First-principles data

Compound; Space group; System; Functional; Remark; Result; observed
rhombohedral NaBiTi2O6 (NBT); R3; neutral bismuth-on-titanium antisite (Bi_Ti) (6-fold site), 40-atom simulation cell, with respect to the elemental phases; DFT-PBEsol; -; formation energy E_f 7.64 eV; -
trigonal Cd3HgSTe3; P3m1; -; DFT (LDA); -; "single-crystal elastic constant C33 80.23 GPa; single-crystal elastic constant C44 12.39 GPa; Poisson's ratio (Voigt–Reuss–Hill average) 0.364"; -
Sn7Si; P3m1; neutral Si vacancy, 32-atom cell, Si-rich; DFT (r2SCAN); doubtful; formation energy E_f 0.87 eV; -
tetragonal CoCuAl2; P4/mmm; -; rev-vdW-DF2; doubtful: it includes the strain energy of another functional's geometry; E_f -0.42 eV/atom; -
trigonal SnSi4C5; P3m1; neutral vacancy on the silicon sublattice (V_Si) (site 2 of 4), 30-atom simulation cell, with respect to the elemental phases; DFT-PBE; -; formation energy E_f 6.91 eV; -
monoclinic zirconium oxide; P21/c; (010)-oriented surface, film 7.9 angstroms in thickness; DFT-PBE; -; calculated band gap E_g 2.04 eV; bulk ZrO2 (P21/c): band gap 5.5 eV
rhombohedral PbSnSTe; R3m; (11-20)-oriented surface, film 4.4 angstroms in thickness; DFT-PBE; -; surface energy 0.13 J/m2; -
D024 HfPd3; -; (0001)-oriented surface, film 7.0 angstroms in thickness; DFT-PBE; -; calculated band gap E_g 0.00 eV; -
CdI2-type vanadium(IV) telluride; -; -; PET-OMat-S (machine-learned potential); doubtful: it includes the strain energy of another functional's geometry; E_f -0.29 eV/atom; -
SrCo2As2; I4/mmm; Si substituting for As, 10% Si; DFT-PBE; -; "average DOS within approximately ±0.4 eV of the Fermi level 0.721 states/eV per atom; spin polarization ratio near the Fermi energy 14.60 %; net μ_spin per cell 5.333 Bohr magnetons; largest single-site spin moment (m_max) 0.570 Bohr magnetons"; -
2H-carborundum; P63mc; -; GLLB-SC; -; calculated band gap E_g 3.82 eV; band gap 3.2 eV (2H)
orthorhombic CoAl6; Immm; -; DFT-PBE; -; cell volume per atom 14.9 Å3/atom; -
zinc blende gallium monophosphide; -; (110)-oriented surface, film 7.7 angstroms in thickness; rSCAN; -; EA 4.22 eV; electron affinity 3.74 eV ((110) face, photoemission ionisation energy less the band gap)
orthorhombic CoNiSi2; Pmc21; (010)-oriented surface, film 17.5 angstroms in thickness; DFT-PBE; -; vacuum work function 4.17 eV; -
As2Se3; C2/m; sheet, 1 layer; HSE06@PBE; -; ionisation energy 5.44 eV; -
rhombohedral GaSc2AlO6; R3; -; PBE0; -; calculated band gap E_g 6.95 eV; -